[PBE] RuNiCo (space group P3m1), constrained to the RuIrCo lattice (remark: doubtful): density of states within about 0.4 eV of the Fermi level = 1.501 states/eV per atom, largest spin moment on one atom = 1.694 μB
[LDA] Lu₂CoAl₈ (space group P4/mmm): density of states within about 0.4 eV of the Fermi level = 0.317 states/eV per atom
[HSE06] cubic SrTiO₃, +1% uniaxial strain parallel to [111]: calculated smallest direct gap = 3.726 eV; vs observed: unstrained SrTiO3 (cubic perovskite, Pm-3m): smallest direct gap 3.75 eV
[r2SCAN] HfZrSi₃ (space group Cc), (001)-plane biaxial strain: -3.6%: lattice constant a = 5.301 Å, lattice constant b = 12.81 Å, lattice constant c = 5.292 Å, density = 7.317 g/cm³, mean distance to the nearest neighbour = 2.538 Å, shortest distance from Si to its first shell of neighbours = 2.379 Å
[SCC-DFTB (tight binding)] hcp Ag (space group P6₃/mmc), +0.5% uniaxial strain parallel to [0001] (remark: without LO-TO splitting): highest zone-center phonon = 106 cm⁻¹
[PBEsol] Pb₂ZrTiO₆ (space group Amm2): volume = 13.5 Å³ per atom
[GFN1-xTB (tight binding)] GeSi₅ (space group Cm), (001)-plane biaxial strain: +1.2%: volume = 24.4 Å³ per atom
[PBEsol] InN (space group F-43m): bulk modulus = 137 GPa; vs observed: InN (wurtzite, P63mc): bulk modulus 139 GPa (X-ray)
[PBEsol] B2 ScCd (space group Pm-3m): elastic constant C44 = 63.75 GPa, Poisson's ratio (Hill average) = 0.294, longitudinal speed of sound in a polycrystal = 4.505 km/s, transverse speed of sound in a polycrystal = 2.433 km/s, elastic Debye temperature = 292.2 K
[PBE] CoPdGe₂ (space group P2₁), constrained to the RuPdGe₂ lattice: density of states within about 0.2 eV of the Fermi level = 0.521 states/eV per atom
[PBEsol] GaAlNP (space group Pmm2): volume = 15.1 Å³ per atom
[SevenNet-l3i5 (machine-learned potential)] VGeO4 (space group Cmmm): lowest optical phonon at the zone centre (negative if imaginary) = 161.7 cm⁻¹
[PET-MAD-S 1.6 (machine-learned potential)] TiMoN2 (space group P-6m2), P-6m2 order with 6% unlike pairs: formation energy = -1.14 eV per atom
[PBEsol] A15 Nb3Si (space group Pm-3n), at 4 GPa: volume = 15.9 Å³ per atom; vs observed: Nb3Si (Pm-3m) at ambient pressure: volume 18.79 Å³/atom (diffraction)
[LDA] InGe2TaO6 (space group Fm-3m): electron effective mass = 0.29 electron masses
[rSCAN] LiAuCl₂ (space group P3m1): electron effective mass = 0.37 electron masses
[PET-MAD-S 1.6 (machine-learned potential)] HfSi₅N₈ (space group Pm): formation energy = -1.26 eV per atom
[optB88-vdW] In₄PAs₂Sb (space group Amm2), applied [001]–[100] shear of +6.75%: calculated band gap = 0.00 eV
[EAM (force field)] hcp Ru, (10-10)-plane biaxial strain: -3%: energy relative to the unstrained cell = 68.42 meV/atom, mean in-plane stress, positive in tension = -28.77 GPa
[PBEsol] BiNbO₄ (space group Cmmm): bulk modulus = 164 GPa
[LDA+U] HfZrTi₂Se₈ (space group Pmm2), applied [100]–[010] shear of +1.8%: calculated smallest direct gap = 0.254 eV
[r2SCAN] CoCu₃ (space group P6₃/mmc): density = 9.003 g/cm³, mean distance to the nearest neighbour = 2.522 Å, lattice constant a = 5.053 Å, lattice constant c = 4.164 Å, mean distance from the Cu site to its 12 nearest neighbours = 2.534 Å
[r2SCAN] LiVF₅ (space group C2/c), magnetic ordering: ferromagnetic: largest spin moment on one atom = 0.791 μB
[PBE] Ti₃C₂ (space group R3m): lattice constant a = 3.092 Å, lattice constant c = 22.05 Å, density = 4.572 g/cm³, mean distance to the nearest neighbour = 2.096 Å, shortest distance from Ti to its first shell of neighbours = 2.059 Å, longest distance from Ti to its first shell of neighbours = 2.216 Å